Task: estimate the DFT (r2SCAN) result for NbRuIrMo (Pmmm, no. 47) (in the unit cell of NbRuIrCo).
Answer: electron-phonon coupling parameter 0.823 and electronic mean free path ℓ at 300 K 4.936 nm

Task: estimate the DFT (PBEsol) result for ZrAuCu2 (Pmm2, no. 25) (in the unit cell of ZrAuAg2).
Answer: electron-phonon coupling parameter 0.718 and electronic mean free path ℓ at 300 K 3.291 nm

Q: What does DFT (PBEsol) give for face-centered cubic elemental silver (under uniaxial strain of -1% in the [110] direction)?
A: The electron-phonon coupling parameter is 0.123 and the electronic mean free path ℓ at 300 K is 53.21 nm.
Experiment gives unstrained Ag (Fm-3m) an electron–phonon coupling constant of 0.11 (tunnelling).

Task: estimate the DFT (r2SCAN) result for NbW (Cmmm, no. 65) (5 GPa).
Answer: electron-phonon coupling parameter 0.291 and electronic mean free path ℓ at 300 K 15.49 nm

Q: What does DFT (PBEsol) give for W2Ru3Al3 (Amm2) (remark: doubtful)?
A: The electron-phonon coupling parameter is 0.359 and the electronic mean free path ℓ at 300 K is 3.437 nm.

Task: estimate the DFT (r2SCAN) result for WTa (Fd-3m, no. 227) (in the unit cell of WMo).
Answer: electron-phonon coupling parameter 0.362 and electronic mean free path ℓ at 300 K 12.68 nm

Task: estimate the DFT (r2SCAN) result for Cu3Ge (Pm-3m).
Answer: electron-phonon coupling parameter 0.330 and electronic mean free path ℓ at 300 K 13.02 nm

Q: What does DFT (PBEsol) give for SrCaZnGa (F-43m, no. 216) (in the unit cell of SrCaMgGa)?
A: The electron-phonon coupling parameter is 0.673 and the electronic mean free path ℓ at 300 K is 3.998 nm.

Task: estimate the DFT (r2SCAN) result for B1 zirconium mononitride (+1.6% biaxial strain parallel to (110)).
Answer: electron-phonon coupling parameter 0.890 and electronic mean free path ℓ at 300 K 4.381 nm
In experiments on unstrained ZrN (Fm-3m), the electron–phonon coupling constant is 0.6266 (by McMillan's formula).

Task: estimate the DFT (PBEsol) result for Hf2Zr2CN3 (Pmm2, no. 25) (in the unit cell of Hf2Ti2CN3).
Answer: electron-phonon coupling parameter 0.469 and electronic mean free path ℓ at 300 K 10.16 nm

Task: estimate the DFT (r2SCAN) result for TiMoPtCu (Pmmm).
Answer: electron-phonon coupling parameter 0.445 and electronic mean free path ℓ at 300 K 5.695 nm

Q: What does DFT (r2SCAN) give for PdPtSi2 (Pmn21) (on the lattice of CoPtSi2)?
A: The electron-phonon coupling parameter is 0.316 and the electronic mean free path ℓ at 300 K is 11.58 nm.